compound	symmetry	case	observed	functional	remark	result
Sb3Se4Br	C2/m, #12	-	-	SevenNet-l3i5 (machine-learned potential)	without LO-TO splitting	highest zone-center phonon frequency 201 cm-1
InGa5N6	R3	-	-	DFT (PBE)	-	volume 12.4 Å³/atom
ordered MgS0.5Se0.5	P-4m2, #115	under uniaxial strain of -1.6% in the [001] direction	-	DFT-LDA	-	volume 24.0 Å³/atom
GeSiN2O	P2_1, #4	under uniaxial strain of +1% in the [010] direction	-	revTPSS	-	computed smallest direct gap 3.865 eV
Heusler MnNi2Ge	Fm-3m	-	-	DFT (PBEsol)	-	lowest optical phonon at the zone centre (negative if imaginary) 138.2 cm⁻¹
AlBP2	-	freestanding sheet	-	r2SCAN meta-GGA	-	ionization energy 5.44 eV
Ba3Mn2MoO9	P63/mmc	-	-	PBE+U	-	net magnetic moment 0.53 μB/atom
Zr2SSe2Te	P3m1, #156	under uniaxial strain of +1% in the [1-100] direction	-	PBE+D3(BJ)	-	density of states within about 0.4 eV of the Fermi level 0.458 states/eV per atom; energy relative to the unstrained cell 0.524 meV/atom; uniaxial stress, positive in tension 0.739 GPa
orthorhombic magnesium silicon nitride	Pna2_1, #33	+1% (010) biaxial strain	MgSiN2 (Pna21): smallest direct gap 6.35 eV (film, optical transmittance)	HSE06@PBE	-	computed smallest direct gap 5.805 eV
RuIr3Si8	C2/m	on the lattice of RuCo3Si8	-	DFT (PBE)	-	density of states within about 0.4 eV of the Fermi level 0.337 states/eV per atom
periclase (magnesium oxide)	-	-	formation enthalpy -143.84 kcal/mol (periclase)	rSCAN	-	formation energy -3.06 eV/atom
Ir3Te5Se	Cm, #8	-	-	PET-OMat-S (machine-learned potential)	-	formation energy -0.29 eV/atom
SnPBr	P3m1, #156	-	-	HSE06@PBE	-	computed smallest direct gap 1.782 eV
Mn3Pt	P63/mmc	-	Mn3Pt (Pm-3m): volume 14.08 Å³/atom (diffraction)	DFT-LDA	-	volume 11.2 Å³/atom
hafnium ruthenium nitride HfRuN2	P-6m2, #187	-	-	DFT (PBE)	-	volume 11.0 Å³/atom
intermetallic TlGaBi2	P4/mmm, #123	+2% (001) biaxial strain	-	PET-OMAD-S (machine-learned potential)	-	volume 27.8 Å³/atom
tin zinc oxide SnZnO2	Pm, #6	under an applied pressure of 16 GPa	-	PBE+D3(BJ)	-	volume 12.5 Å³/atom
gadolinium gallium aluminum oxide GdGa2AlO6	Cm, #8	-	-	DFT (PBE)	-	mean distance from the Gd site to its 6 nearest neighbours 2.280 Å
lutetium scandium aluminum oxide Lu2ScAlO6	I4/m, #87	under an applied pressure of 9 GPa	-	SevenNet-0 (machine-learned potential)	-	volume 10.6 Å³/atom
hafnium vanadium nitride Hf3V2N5	Immm, #71	-	-	PET-OMat-S (machine-learned potential)	-	lowest optical phonon at the zone centre (negative if imaginary) 94.19 cm⁻¹
niobium zirconium nitride Nb2Zr2N3	I4/mmm, #139	+3.6% axial strain along [110] at fixed cross-section	-	LDA (VWN)	-	density of states within about 0.2 eV of the Fermi level 0.481 states/eV per atom
intermetallic Ni2InBi	Pmn2_1, #31	under uniaxial strain of +2.4% in the [010] direction	-	PET-OMat-S (machine-learned potential)	-	energy relative to the unstrained cell 1.591 meV/atom; uniaxial stress, positive in tension 1.102 GPa
intermetallic FeCoPtNi	Pmmm, #47	+1.2% (010) biaxial strain	-	DFT-LDA	-	density of states within about 0.2 eV of the Fermi level 0.795 states/eV per atom; mean Fermi velocity 3.457 10⁵ m/s; spin polarisation near the Fermi level -36.30 %; largest spin moment on one atom 2.799 μB
VSi	Cmmm	-	-	r2SCAN meta-GGA	-	formation energy -0.32 eV/atom
Hg2FI	I4mm, #107	-	-	SevenNet-0 (machine-learned potential)	-	volume 31.5 Å³/atom
wurtzite indium arsenide	-	-	InAs (F-43m): shear modulus 28 GPa, Young's modulus 74 GPa	DFT (PBEsol)	doubtful	shear modulus (Hill average) 24.03 GPa; Young's modulus (Hill average) 62.97 GPa; elastic constant C11 89.23 GPa; elastic constant C12 45.22 GPa; elastic constant C13 30.29 GPa; elastic constant C33 108.2 GPa
Li2TaNbO6	R-3	-	-	DFT (PBEsol)	-	volume 10.6 Å³/atom
CsCl-type AuZn	-	-	bulk modulus 138.4 GPa (single crystal, from measured elastic constants)	DFT (PBE)	-	bulk modulus 117 GPa
GeSi2O6	C222, #21	under uniaxial strain of +1.6% in the [001] direction	-	vdW-DF-cx	-	computed band gap 4.26 eV
lanthanum copper oxyselenide	P4/nmm, #129	+3% (001) biaxial strain	unstrained LaCuOSe (ZrCuSiAs type, P4/nmm): band gap 2.8 eV	GW (G0W0 from PBE)	-	computed smallest direct gap 2.327 eV
gamma-Nb4N3	I4/mmm	-	-	SCAN	-	density of states within about 0.2 eV of the Fermi level 0.349 states/eV per atom
GaAlN2	Cm	-	-	DFT-LDA	-	volume 10.7 Å³/atom